formula	space group	case	experiment	functional	remark	result
C8H7SbTe2	No. 4	-1.5% equibiaxial strain in (001), other strain components zero	-	r2SCAN+D3(BJ)	-	average nearest-neighbor distance 1.313 Å; minimum first-shell coordination distance d_min of Sb 1.781 Å; maximum distance from Sb to its first-shell neighbors 1.781 Å
Ba2Al7Sn	No. 115	-	-	optPBE-vdW	-	DOS within ~0.2 eV of EF 0.269 states/eV per atom
Pb2BeSnTe4	No. 10	-	-	N12	-	DOS within ~0.2 eV of EF 0.089 states/eV per atom
WNi8	No. 139	-	-	r2SCAN	-	V/N 10.9 Å³/atom
W3MoSe8	No. 187	-	-	PET-OMat-S (machine-learned potential)	doubtful: it includes the strain energy of another functional's geometry	E_f -0.57 eV atom⁻¹
LaYO3 (lanthanum yttrium oxide)	No. 148	external pressure of 3 GPa	-	PBEsol	-	V/N 15.3 Å³/atom
Ta6AgAu	No. 200	-	-	SG4	-	E_f 0.08 eV atom⁻¹
LaRuMnSi2	C2	-	-	r2SCAN	-	V/N 18.0 Å³/atom
MoFeCoGe	No. 216	-	-	PBEsol	-	E_f -0.02 eV atom⁻¹
CaMnAsH	No. 129	-	-	PBEsol	-	bulk modulus 73 GPa
Mg2NiLi	No. 225	-	-	HSE12s	-	V/N 15.8 Å³/atom
TaTi3Al8	No. 8	-	-	PET-OMat-S (machine-learned potential)	-	lowest ω_opt(Γ) (< 0 if imaginary) 111.0 cm⁻¹
RbCrTeO6	No. 149	-	-	PBEsol	without LO-TO splitting	highest optical phonon frequency at Γ 681 cm⁻¹
Ti2SnSe6	P-31m	at 1 GPa	-	r2SCAN+D3(BJ)	-	volumetric strain -2.829 %
HfTiV2Ge2	Cmmm	-	-	PET-OMAD-S (machine-learned potential)	-	E_f -0.63 eV atom⁻¹
Ni6CuAgIn4	I4/mmm	-	-	HSE06	-	theoretical E_gap 0.00 eV
Sc2V2SiGe	No. 107	-	-	PET-OMat-S (machine-learned potential)	-	Voigt–Reuss–Hill shear modulus 50.10 GPa; Hill-averaged Young's modulus 130.7 GPa; elastic tensor component C11 137.9 GPa; elastic tensor component C12 115.3 GPa; elastic tensor component C13 70.43 GPa; elastic tensor component C33 217.3 GPa
C10O10Re2	No. 15	-	-	vdW-DF2	doubtful	CBM effective mass 2.31 m0
rutile-type tungsten dioxide	-	-	WO2 (P21/c): volume = 11.09 Å³/atom (diffraction)	PBEsol	-	V/N 10.9 Å³/atom
In2Sc3N5	R3m	-	-	MACE-MPA-0 (machine-learned potential)	-	bulk modulus 122 GPa
MnCo2PtNi4	P4/mmm	-	-	PBEsol+DMFT	-	highest long-lived on-site d-electron moment in the paramagnetic (PM) phase 3.193 μB; largest instantaneous d-shell moment m_inst 3.447 μB
TiCr5Ga2	P-4m2	-	-	r2SCAN	-	V/N 12.4 Å³/atom
CaRuFeP2	No. 119	-	-	MACE-MPA-0 (machine-learned potential)	-	bulk modulus 84 GPa
Pb8Si7C	No. 160	-	-	PBEsol	-	V/N 28.0 Å³/atom
Cs2NaMnClF5	No. 107	-	-	HSE06	-	maximum local spin moment 3.754 μB
SrRhO3	Imma	-	-	r2SCAN	-	E_f -1.87 eV atom⁻¹
Ir4Ag3	No. 139	-	-	PBEsol	-	DOS within ~0.2 eV of EF 0.691 states/eV per atom
RbTe	No. 189	external pressure of 1 GPa	-	r2SCAN	-	CBM effective mass 0.26 m0
B4BiAsSb2	No. 38	-1.6% biaxial strain parallel to (001)	-	r2SCAN	-	energy at which optical absorption first reaches 10 per micrometre 2.738 eV; R(589 nm) 33.97 %; 589 nm refractive index 3.793; 589 nm extinction coefficient 0.072; 193 nm refractive index 1.902; 193 nm extinction coefficient 3.226
NbPtSe2Te2	No. 164	-	-	rev-vdW-DF2	-	V/N 23.8 Å³/atom
La6Sn3O2	No. 139	-	-	MACE-MPA-0 (machine-learned potential)	without LO-TO splitting	highest optical phonon frequency at Γ 246 cm⁻¹
AgCu2GaS4	Pmn21	-	-	PBEsol	-	DOS within ~0.4 eV of EF 0.633 states/eV per atom